Simulation summary

Task: estimate the G0W0 with spin-orbit coupling result for Mg$_{8}$GeSi$_{3}$O$_{16}$ (space group Cm, #8).
Answer: calculated band gap 7.63 eV

Task: estimate the DD-RSH-CAM with spin-orbit coupling result for Sr$_{2}$O(O$_{3}$) (space group Cmcm, #63).
Answer: calculated band gap 6.79 eV

Q: What does HSE give for Cs$_{2}$AgBi (space group Cmcm, #63)?
A: The calculated band gap is 1.32 eV.

Q: What does vdW-DF-cx give for PdSeO$_{3}$ (space group P2$_{1}$/m, #11)?
A: The calculated band gap is 1.03 eV.
Experiment gives PdSeO3 (P21/m) an optical gap of 2.71 eV (nanostructure, 2 layers, UV-vis absorption).

Q: What does r²SCAN give for Y$_{4}$RuCd (space group F$\bar{4}$3m, #216)?
A: The calculated band gap is 0.00 eV.

Task: estimate the r2SCAN+U result for NaMnO2 (space group P21/c).
Answer: calculated band gap 1.36 eV

Task: estimate the HSE result for NaTcO(AsO$_{4}$) (space group Pnma, #62).
Answer: calculated band gap 2.75 eV

Task: estimate the HSE result for Cu$_{3}$AsS$_{4}$ (space group I$\bar{4}$2m, #121).
Answer: calculated band gap 0.73 eV
Measurements on it find a band gap of 1.2 eV.

Task: estimate the r²SCAN result for Cs$_{2}$MgGe$_{4}$ (space group Imm2, #44).
Answer: calculated band gap 1.47 eV

Q: What does r²SCAN give for CuCr$_{3}$TeS$_{4}$ (space group Pna2$_{1}$, #33)?
A: The calculated band gap is 0.00 eV.

Task: estimate the r²SCAN result for InBi (space group F-43m).
Answer: calculated band gap 0.00 eV

Task: estimate the r²SCAN result for monoclinic BaCoTe₃ (space group P2₁/m).
Answer: calculated band gap 0.00 eV

Q: What does HSEsol give for LiAlSnSe$_{4}$ (space group I$\bar{4}$, #82)?
A: The calculated band gap is 2.58 eV.

Q: What does HSE give for MnS (space group P$\bar{3}$m1, #164)?
A: The calculated band gap is 3.15 eV.

Q: What does HSE give for Cs2SiH6 (space group Fm-3m)?
A: The calculated band gap is 3.41 eV.

Task: estimate the r2SCAN+U result for Y$_{2}$Mn$_{2}$O$_{5}$ (space group Pnma, #62).
Answer: calculated band gap 1.98 eV

Q: What does GGA-PBEsol give for LiCo3C (space group Pm-3m)?
A: The calculated band gap is 0.00 eV.

Q: What does HSE give for Li$_{5}$BeMn$_{2}$N$_{3}$S (space group Pc, #7)?
A: The calculated band gap is 2.13 eV.

Q: What does r2SCANh give for Mg$_{2}$Al$_{4}$ZrSiN$_{8}$ (space group P1, #1)?
A: The calculated band gap is 4.45 eV.

Task: estimate the r²SCAN result for MoAgAsS (space group P6$_{3}$mc, #186).
Answer: calculated band gap 0.41 eV

Q: What does r²SCAN give for ZnAl2S4 (space group Cc)?
A: The calculated band gap is 3.53 eV.
Measurements on ZnAl2S4 (layered hexagonal) find a band gap of 4.36 eV.

Task: estimate the HSE result for Lu2NiGeF2 (space group P3m1).
Answer: calculated band gap 0.00 eV

Q: What does r²SCAN give for ZnHfO$_{3}$ (space group Pca2$_{1}$, #29)?
A: The calculated band gap is 1.80 eV.

Q: What does GW (G₀W₀@r2SCAN) give for CHBNF$_{3}$ (space group Pnma, #62)?
A: The calculated band gap is 12.80 eV.

Task: estimate the HSE result for Y$_{3}$IrO$_{6}$ (space group R$\bar{3}$, #148).
Answer: calculated band gap 3.85 eV

Task: estimate the r²SCAN result for Sr$_{2}$Ge$_{2}$Si (space group Pmmn, #59).
Answer: calculated band gap 0.00 eV

Task: estimate the r²SCAN result for HfNi$_{3}$H (space group Pm$\bar{3}$m, #221).
Answer: calculated band gap 0.00 eV

Q: What does r2SCAN+rVV10 give for B$_{34}$O$_{9}$S$_{28}$ (space group P3, #143)?
A: The calculated band gap is 2.83 eV.

Task: estimate the r2SCAN+rVV10 result for ScTa$_{3}$N$_{6}$ (space group Ia$\bar{3}$, #206).
Answer: calculated band gap 0.47 eV

Task: estimate the r2SCAN+U result for W$_{5}$O$_{12}$ (space group P2$_{1}$3, #198).
Answer: calculated band gap 2.33 eV

Q: What does HSE give for LiAlB$_{4}$C$_{4}$ (space group P2$_{1}$/c, #14)?
A: The calculated band gap is 2.11 eV.

Task: estimate the r2SCAN+U result for Mn$_{2}$FeRuO$_{6}$ (space group R3, #146).
Answer: calculated band gap 0.41 eV